## Mo2Si3C5 (R3m, #160), (0001) biaxial strain, ε = +2%
GGA-PBEsol results
volume per atom: 11 Å^3/atom

## YNi2Al (P63/mmc, #194)
GGA-PBEsol results
volume per atom: 16 Å^3/atom

## aluminum orthovanadate (F-43m, #216), (001) biaxial strain, ε = +2%
GGA-PBEsol results
volume per atom: 21 Å^3/atom

## rutile SnO2 (P42/mnm)
LDA results
volume per atom: 12 Å^3/atom
experiment: volume = 11.92 Å³/atom (diffraction)

## BeHg4S4Te (R3m, #160)
vdW-DF3-opt2 results
volume per atom: 25 Å^3/atom

## Cu3AsS4 (P-43m, #215), uniaxial strain ∥ [110]: +1%
HISS results
volume per atom: 18 Å^3/atom
experiment: unstrained Cu3AsS4 (Pmn21): volume = 18.46 Å³/atom (diffraction)

## Zn2AsBr (I-42d, #122)
PET-MAD-S 1.6 (machine-learned potential) results
volume per atom: 25 Å^3/atom

## Rb2BaSnI6 (R3, #146)
GGA-PBEsol results
volume per atom: 49 Å^3/atom

## SrCdCu2As2 (P-3m1, #164)
r²SCAN results
volume per atom: 20 Å^3/atom

## GaTeH (P1, #1)
PET-OMat-S+D3(BJ) (machine-learned potential) results
volume per atom: 25 Å^3/atom

## CaAl2Ga4 (I4/mmm, #139)
GGA-PBEsol results
volume per atom: 19 Å^3/atom

## In2Al5As4Bi3 (R3m)
GGA-PBEsol results
volume per atom: 28 Å^3/atom

## V2CGe (P63/mmc, #194), pressure: 6 GPa
WC results
volume per atom: 11 Å^3/atom

## In5GaAs3PSb2 (P1)
PET-MAD-S 1.6 (machine-learned potential) results
volume per atom: 29 Å^3/atom

## Cd2HgSeTe2 (Imm2, #44)
r²SCAN+D3(BJ) results
volume per atom: 33 Å^3/atom

## CuAgCdSnSe4 (I-4, #82)
GGA-PBEsol results
volume per atom: 26 Å^3/atom

## LuTaS4 (C2/c, #15), uniaxial strain ∥ [001]: +1.5%
r²SCAN results
volume per atom: 21 Å^3/atom

## CdB2GeO6 (R-3, #148)
GGA-PBEsol results
volume per atom: 10 Å^3/atom

## Y4RuCo (I422, #97)
r²SCAN results
volume per atom: 24 Å^3/atom

## ordered Sr0.5Ca1.5Ag3Ge (R3m, #160)
GGA-PBEsol results
remark: doubtful: it relaxed to a cell whose proportions differ from the given one's by over 8%
volume per atom: 21 Å^3/atom

## digallium pentatelluride (I4/m, #87), uniaxial strain ∥ [100]: +2.25%
HSE06 results
volume per atom: 33 Å^3/atom

## SrRuP (P4/nmm, #129), (001) biaxial strain, ε = -0.8%
GGA-PBEsol results
volume per atom: 23 Å^3/atom

## Ca2HfS4 (I4/mmm, #139)
PBE0 results
volume per atom: 24 Å^3/atom

## LiLa2O3H (Immm, #71)
HSE06 results
volume per atom: 12 Å^3/atom

## ordered Sn0.25Ge0.75S0.5Se0.5 (R3m, #160), (0001) biaxial strain, ε = -0.5%
HSE06 results
remark: doubtful: it relaxed to a cell whose proportions differ from the given one's by over 8%
volume per atom: 23 Å^3/atom

## LaAuZnAs2 (P3m1, #156)
AM05 results
volume per atom: 22 Å^3/atom

## ordered GdNiSi2.5Ge0.5 (Amm2, #38)
HSE06 results
volume per atom: 16 Å^3/atom

## Ir2CoGa (P4/mmm, #123)
HSE06 results
remark: not the ground state; doubtful
volume per atom: 13 Å^3/atom

## In2PbI6 (R3, #146)
vdW-DF-C09 results
volume per atom: 38 Å^3/atom

## LuZrTi2P2 (I4mm, #107), (001) biaxial strain, ε = -1.5%
r²SCAN results
volume per atom: 17 Å^3/atom

## ceria (cerium(IV) oxide), (110) biaxial strain, ε = -3%
SevenNet-l3i5 (machine-learned potential) results
volume per atom: 13 Å^3/atom
experiment: unstrained CeO2 (Fm-3m): volume = 13.18 Å³/atom (298 K, diffraction)

## TiNb2Si2C5 (P3m1, #156)
PET-MAD-S 1.6 (machine-learned potential) results
volume per atom: 12 Å^3/atom